When ScIn3Se4Te2 (space group Cm, no. 8) is calculated with rVV10, the volume is 30.3 Å³ per atom.
We ran HSE on RbAlAsH (space group P3m1, no. 156) and found that its conduction-band effective mass is 0.19 m_0.
We ran PET-OMat-S (machine-learned potential) on TiNbMoZn (space group P4mm) (-3% uniaxial strain along [001]) and found that its lowest optical phonon frequency at Γ (imaginary shown as negative) is 139.4 1/cm.
We ran MACE-MPA-0 (machine-learned potential) on YLaRu2Sn2 (space group P4mm, no. 99) and found that its incompressibility is 64 GPa.
We ran GGA-PBEsol on KCuS (space group Cmcm, no. 63) and found that its isotropic aggregate VS is 2.879 km/s and its Debye temperature derived from elastic moduli is 344.8 K.
We ran vdW-DF3-opt1 on NbSi4C5 (space group I-4) and found that its computed band-gap energy is 0.00 eV.
When Hf4CuGa (space group I422, no. 97) is calculated with r²SCAN, the density of states N(E) averaged over approximately EF ± 0.2 eV is 0.928 states/eV per atom.
We ran GGA-PBEsol on K2Ca2SbBi (space group P4mm, no. 99) and found that its volume is 38.8 Å³ per atom.
When Ta4WMo (space group P4/mmm, no. 123) is calculated with PET-OMat-S (machine-learned potential), the lowest optical phonon frequency at Γ (imaginary shown as negative) is 51.23 1/cm.
We ran vdW-DF2 on RbLaSnBr6 (space group P312, no. 149) (remark: doubtful: it includes the strain energy of another functional's geometry) and found that its formation energy per atom is -1.93 eV per atom.
When MgZn4SeTe4 (space group Imm2, no. 44) (-1.2% [001] uniaxial strain) is calculated with r²SCAN (remark: without LO-TO splitting), the top zone-centre optical mode is 304 1/cm.
We ran GGA-PBEsol on SrCaZn (space group P4/nmm, no. 129) and found that its formation energy per atom is -0.08 eV per atom.
When PdRhIn2 (space group Fm-3m, no. 225) is calculated with LDA (VWN), the computed band-gap energy is 0.00 eV.
When Mg2Cd2HgTe5 (space group Imm2, no. 44) (under biaxial strain of +1.6% in the (100) plane, other dimensions fixed) is calculated with GGA-PBEsol (remark: doubtful), the orientationally averaged electronic relative permittivity εr,∞ is 8.216 and the long-wavelength index of refraction (isotropic average) is 2.866.
We ran PBEsol+D3(BJ) on Ag2SnGeBr6 (space group R3, no. 146) (-3% [0001] uniaxial strain) and found that its computed direct band gap is 2.556 eV.
When CuAlSe2 (space group P42/m, no. 84) ((001) plane strained biaxially by +0.75%) is calculated with MACE-MPA-0 (machine-learned potential) (remark: without LO-TO splitting), the top zone-centre optical mode is 393 1/cm.
When TiPt2S2Se4 (space group Cm, no. 8) (keeping the ZrPt2S2Se4 lattice) is calculated with rVV10 (remark: without LO-TO splitting), the top zone-centre optical mode is 363 1/cm.
We ran r²SCAN on MoNb3C2N2 (space group P3m1) and found that its density ρ is 8.114 g/cm3, its average nearest-neighbor distance is 2.202 Å, its a-axis length is 2.966 Å, its lattice constant c is 11.46 Å and its avg. NN distance at the Mo site (6 neighbors) is 2.183 Å.
We ran GGA-PBEsol on rhombohedral BaBiO3 and found that its lowest optical phonon frequency at Γ (imaginary shown as negative) is -36.58 1/cm.
When Sn2PtS3Se3 (space group P3m1) (-1.2% uniaxial strain along [0001]) is calculated with rVV10, the volume is 23.4 Å³ per atom.
When Ga4AlN4As (space group I-4m2, no. 119) is calculated with rev-vdW-DF2, the density of states N(E) averaged over approximately EF ± 0.2 eV is 0.093 states/eV per atom.
When Mo7Cu (space group P4/mmm) is calculated with MACE-MPA-0 (machine-learned potential), the formation energy per atom is 0.15 eV per atom.
We ran r²SCAN on Ta2Ga (space group I4/mmm) and found that its volume is 17.0 Å³ per atom.
We ran HSE12s on H6O2ICl (space group R3m, no. 160) and found that its computed band-gap energy is 5.67 eV.
We ran HSE on Ag10PtAu (space group Fmmm, no. 69) ((100) plane strained biaxially by +3%) and found that its density of states N(E) averaged over approximately EF ± 0.4 eV is 0.240 states/eV per atom and its average in-plane normal stress (+ tensile, − compressive) is 4.439 GPa.
When Zr2CB (space group P4mm, no. 99) is calculated with vdW-DF2, the formation energy per atom is -0.66 eV per atom.
When SiP (space group R3m, no. 160) (+3% [1-100] uniaxial strain) is calculated with HSE06+D3(BJ), the computed band-gap energy is 0.46 eV. Measurements on unstrained SiP (Cmc21) find a band gap of 1.71 eV.
We ran WC on BaSnSb2O8 (space group P-3m1, no. 164) and found that its computed band-gap energy is 1.41 eV.
When KLaTi2O6 (space group Imm2, no. 44) is calculated with LC-ωPBE, the computed direct band gap is 9.004 eV.
We ran GGA-PBEsol on SiGe (space group R3, no. 146) (under an applied pressure of 5 GPa) and found that its volume is 18.2 Å³ per atom.
When CsKScBiS4 (space group P2/m, no. 10) is calculated with GGA-PBEsol, the isotropic aggregate VS is 2.468 km/s and the Debye temperature derived from elastic moduli is 275.8 K.
We ran LDA on InGa3Al2N6 (space group Pmm2) and found that its conduction-band effective mass is 0.21 m_0.